DFT results

CoCu₂In₃ in P3̄m1
functional: PET-OMat-S (machine-learned potential)
formation energy: 0.14 eV/atom

W₃Pt in Pm3̄n, +1% biaxial strain in the (001) plane
functional: HSE06 hybrid DFT
density of states within about 0.2 eV of the Fermi level: 0.685 states/eV per atom

InS in I4/mmm
functional: HSE06 hybrid DFT
calculated smallest direct gap: 1.791 eV
measured: InS (orthorhombic, Pnnm): smallest direct gap 2.58 eV (single crystal, 10 K, optical absorption)

Ta₆MoW₄Cu in Imm2
functional: HSE06 hybrid DFT
calculated band gap: 0.00 eV

Nb₄W₂Mo₃ in P3̄m1, +1% biaxial strain in the (0001) plane
functional: DFT (PBEsol)
calculated band gap: 0.00 eV

rhodochrosite (MnCO₃)
functional: DFT (PBEsol)
largest spin moment on one atom: 4.450 μB
measured: ordered moment 5 μB (calcite, for Mn)

CuO in Cmce, +0.5% uniaxial strain along [100]
functional: DFT (PBEsol)
volume: 10.1 Å³/atom
measured: unstrained CuO (C2/c): volume 10.13 Å³/atom (diffraction)

Hf₂TiPd₂Ni₂Sb₄ in Pm, at 8 GPa
functional: HSE06 hybrid DFT
remark: doubtful: the run may have ended in a false, metastable or unconverged electronic or spin state
density of states within about 0.4 eV of the Fermi level: 0.235 states/eV per atom

Zr2WSi2 in P4/mbm, +1.6% biaxial strain in the (001) plane
functional: TM
density of states within about 0.2 eV of the Fermi level: 0.317 states/eV per atom
energy relative to the unstrained cell: 9.253 meV/atom
mean in-plane stress, positive in tension: 5.427 GPa

LaScRu₂O₆ in R3
functional: r2SCAN meta-GGA
net magnetic moment: 0.20 μB/atom

LiLu₂NbO₆ in P2₁/c, +0.8% biaxial strain in the (010) plane
functional: HSE06 hybrid DFT
lattice constant a: 5.297 Å
lattice constant b: 5.479 Å
lattice constant c: 9.510 Å
density: 7.663 g/cm³
mean distance to the nearest neighbour: 2.024 Å
shortest distance from Lu to its first shell of neighbours: 2.179 Å

Hf₅Pd₃ in P4/mmm
functional: PET-OMat-S (machine-learned potential)
elastic constant C44: 52.75 GPa
Poisson's ratio (Hill average): 0.360
longitudinal speed of sound in a polycrystal: 3.749 km/s
transverse speed of sound in a polycrystal: 1.755 km/s
elastic Debye temperature: 219.3 K

CaZn2O3 in Immm
functional: HSEsol
remark: without LO-TO splitting
highest zone-center phonon frequency: 659 cm-1

Mg₂Sc₂O₅ in P6₃/mmc, -4.5% uniaxial strain along [1-100], other dimensions held
functional: r2SCANh
calculated band gap: 4.25 eV

Ca₄HfPtO₈ in P2/m, -4.5% biaxial strain in the (010) plane, other dimensions held
functional: HSE06 hybrid DFT
calculated smallest direct gap: 3.112 eV
median energy of the optical transitions: 10.66 eV

Mg₃Hg₂Se₅ in I4̄m2, +1.5% biaxial strain in the (001) plane, other dimensions held
functional: DFT-LDA
mean electron effective mass: 0.09 m_e